Crystal  Space group  Case  Method  Atomic volume [A^3/atom]  observed
ZnCu2Ca2O2S2  I4/mmm  -  LDA+U  13  -
Pb6Mg4Se4TeS5  Pm  -  PET-MAD-S 1.6 (machine-learned potential)  25  -
Cu8Ni2IrRu  I4/mmm  -  DFT-PBEsol  12  -
GeSb2Se2Te2  R-3m  -  DFT-PBEsol  26  -
NbSrNO2  P4mm  -  DFT-PBEsol  14  -
C12H12Br2Cl2AuN2  P-1  -  rVV10  12  -
In4AgNi3  P4/mmm  50% unlike-species pairs, P4/mmm ordering  DFT-r2SCAN  16  -
RhLiSe2  P-3m1  at 8 GPa  DFT-HSE06  16  -
CO2  Cmce  at 0.5 GPa  HSE06+D3  14  CO2 (Pa-3) at ambient pressure: volume = 14.82 Å³/atom (150 K, diffraction)
GaSrSiH  P3m1  -  PBE0  19  volume = 19.00 Å³/atom (diffraction)
C18H10Cl2O2Se2  P-1  at 1 GPa  MACE-MPA-0+D3(BJ) (machine-learned potential)  11  -
Al4NiPt2Ru  Cmmm  biaxial ε_∥ = -2%, (010) plane  PET-OMat-S (machine-learned potential)  14  -
AgSi2Sb2As  Cc  -  DFT-r2SCAN  26  -
Bi2Ti6O  C2/m  -  DFT-PBEsol  17  -
Zn3HgS3Te  R3m  -  PET-MAD-S 1.6 (machine-learned potential)  23  -
In7P4As3  R3m  43% unlike-species pairs, R3m ordering  DFT-r2SCAN  27  -